Calculations on InAu$_2$Sb in P$\bar{6}$m2 with optB88-vdW yield a volume of 24.1 Å³/atom.
With DFT (r2SCAN), we obtain for rock-salt zirconium nitride in Fm$\bar{3}$m a density of states within about 0.4 eV of the Fermi level of 0.320 states/eV per atom.
With DFT (PBEsol), we obtain for Zr$_2$NbCN$_2$ in P$\bar{3}$m1 a bulk modulus of 278 GPa.
With PET-OMat-S (machine-learned potential), we obtain for CaBe$_2$P$_2$ in P$\bar{3}$m1 an energy of formation of -0.75 eV/atom.
Calculations on cubic ReO3 in Pm-3m with DFT (r2SCAN) yield a mean Fermi velocity of 8.933 10⁵ m/s, a Drude plasma energy (mean over directions) of 5.845 eV and a resistivity times mean free path, ρλ (mean over directions) of 13.06 10⁻¹⁶ Ω m². Experimentally, it has a plasma energy of 5.5 eV.
Calculations on rock-salt hafnium carbide (-0.5% biaxial strain parallel to (110)) with DFT (PBEsol) yield a density of states within about 0.2 eV of the Fermi level of 0.145 states/eV per atom, a Drude plasma energy (mean over directions) of 3.523 eV, a resistivity times mean free path, ρλ (mean over directions) of 27.09 10⁻¹⁶ Ω m², an energy relative to the unstrained cell of 1.065 meV/atom and a mean in-plane stress, positive in tension of -2.828 GPa.
With GW (G0W0 from PBE), we obtain for zinc-blende boron phosphide (ε = +2% along [111], all other strain components zero) a calculated band gap of 1.88 eV. As measured, unstrained BP (F-43m) has a band gap of 2.0 eV (298 K).
With DFT (PBEsol), we obtain for In$_4$Sb$_3$As in P$\bar{4}$3m a longitudinal speed of sound in a polycrystal of 3.578 km/s, a transverse speed of sound in a polycrystal of 1.895 km/s and an elastic Debye temperature of 196.6 K.